Computed values

## Sc3RhPt3 (R-3, No. 148)
hybrid DFT (HSE06) results
N(E) within ~0.4 eV of E_F: 0.376 states/eV per atom

## TaNb7 (I4/mmm, No. 139)
DFT (PBEsol) results
elastic stiffness coefficient c33: 271.1 GPa
elastic stiffness coefficient c44: 27.11 GPa
Poisson's ratio ν_H in the Hill approximation: 0.405
longitudinal sound speed in the polycrystalline material: 4.901 km s⁻¹
S-wave velocity of the polycrystalline material: 1.954 km s⁻¹
elastic Debye temperature θ_D: 253.7 K

## SnGeTe3 (P-31m, No. 162), two-dimensional (2D) nanosheet, layer count 3
DFT (LDA) results
vacuum work function: 5.04 eV

## Cu2Te2O5Cl2 (P-4, No. 81)
DFT (PBEsol) results
remark: not the ground state
largest atomic spin magnetic moment: 0.581 Bohr magnetons
expt.: ordered moment = 0.67 μB (single crystal, for Cu, 1.5 K, single-crystal neutron diffraction)

## NbSiSb (P4/nmm, No. 129)
PBEsol+DMFT results
largest paramagnetic-state d-shell local moment at long times: 0.000 Bohr magnetons
maximum equal-time d-shell moment: 1.714 Bohr magnetons
quasiparticle mass enhancement factor m*/m_b: 1.066

## YVO4 (yttrium orthovanadate) (I4_1/amd, No. 141), substitutional germanium impurity at the vanadium site, site fraction 1/6
hybrid DFT (HSE06) results
calculated largest E_g near the Fermi energy: 3.804 eV
calculated energy separation between the highest filled and lowest empty states: 0.733 eV
net spin magnetic moment per cell: 1 Bohr magnetons
largest atomic spin magnetic moment: 0.204 Bohr magnetons
expt.: undoped YVO4 (I41/amd): band gap = 3.7 eV (host lattice of activated phosphor)

## La2Mn2O3Se2 (I4/mmm, No. 139)
PBEsol+DMFT results
remark: not the ground state
calculated E_gap: 2.88 eV
expt.: optical gap = 1.56 eV (single crystal, dark exciton)

## tetragonal yttrium oxychloride (P4/nmm, No. 129)
optB88-vdW results
remark: doubtful: it includes the strain energy of another functional's geometry
E_form: -3.50 eV/atom
expt.: formation enthalpy = -1005 kJ/mol (powder, 298 K, solution calorimetry in 4 N HCl)